DFT results

[r²SCAN] monoclinic Ni9Au2O13 in Cm: bulk elastic modulus = 114 GPa
[r²SCAN] Li3Mg2Be2Al3S10 in P21: formation energy from the elements = -1.4 eV/atom
[r²SCAN] orthorhombic ZrTa2N4(130) in Cmcm: work function = 2.9 eV
[GGA-PBEsol] hexagonal ordered W1.5Mo0.5N3 in P63/mcm: average volume per atom = 11 A^3/atom
[GGA-PBEsol] monoclinic Zr2Ti3N6 in C2/m: elastic shear modulus = 150 GPa, tensile modulus = 374 GPa
[GGA-PBEsol] monoclinic TiWO5 in P21: average volume per atom = 12 A^3/atom
[r2SCAN+rVV10] monoclinic LiZnGaS3 in Cm: ρ_calc = 3.38 g/cm3, ΔE vs. competing phases = 27 meV per atom, E_coh per atom = 3.68 eV/atom
[r2SCAN+rVV10] hexagonal Sr4Al2Sb2Te3 in P63/mmc: total magnetic moment per atom = 0.0 μB/atom
[r²SCAN] trigonal Ca2AcPBr4 in P3m1: elastic shear modulus = 9 GPa, tensile modulus = 21 GPa
[r2SCAN+rVV10] In2GaTe3 in P-3m1: ρ_calc = 5.55 g/cm3, ΔE vs. competing phases = 15 meV per atom, E_coh per atom = 3.06 eV/atom
[r2SCAN+rVV10] Mg2SnSe4 in Imma: total magnetic moment per atom = 0.0 μB/atom
[r2SCAN+rVV10] monoclinic RbLa4InTe4(001) in P2/m: surface energy γ = 0.5 J/m²
[r²SCAN] K5Li5Tl2Ba5Zn6GeF36 in Cm, neutral Zn vacancy, Zn-rich: energy of formation = 0.3 eV
[HSE] orthorhombic NdTaO4 in I222 (remark: 4f levels left out): computed minimum vertical gap between the valence and conduction bands = 6.05 eV
[GGA-PBEsol] orthorhombic SrTi2N3(011) in Immm: work function = 1.3 eV
[r²SCAN] AuScS2 in R-3m: ρ_calc = 5.59 g/cm3, ΔE vs. competing phases = 23 meV per atom, E_coh per atom = 4.71 eV/atom
[r2SCAN+rVV10] tetragonal V3F14(001) in I4/m (remark: about 0.7 eV less on a face of like energy): semilocal ionisation potential IP = E_vac − E_V = 9.02 eV, electron affinity χ from a semilocal functional = 7.64 eV
[r²SCAN] triclinic BaGa2ZrO6 in P-1: average volume per atom = 15 A^3/atom
[r²SCAN] tetragonal MnAlSi in I4mm: bulk elastic modulus = 188 GPa
[r2SCAN+U] GaVO4 in C2221, (110) surface, on: cation: energy of adsorption of H2O at a metal or metalloid ion site = -1.24 eV, energy of adsorption of NH3 at a metal or metalloid ion site = -1.76 eV, adsorption energy difference (H2O minus NH3) at a metal or metalloid cation site = 0.53 eV
[r²SCAN] hexagonal ScNb3O6 in P63/mcm: bulk elastic modulus = 177 GPa
[r²SCAN] MgRuSb in F-43m, (210) surface: work function = 3.7 eV
[r²SCAN] Ni2CuAl3 in Cmmm: ρ_calc = 6.00 g/cm3, ΔE vs. competing phases = 11 meV per atom, E_coh per atom = 4.54 eV/atom, total density of states (TDOS) at E_F = 0.27 per eV per atom
[r²SCAN] SrIrO3 in Pnma: bulk elastic modulus = 81 GPa; vs measured: bulk modulus 187.1 GPa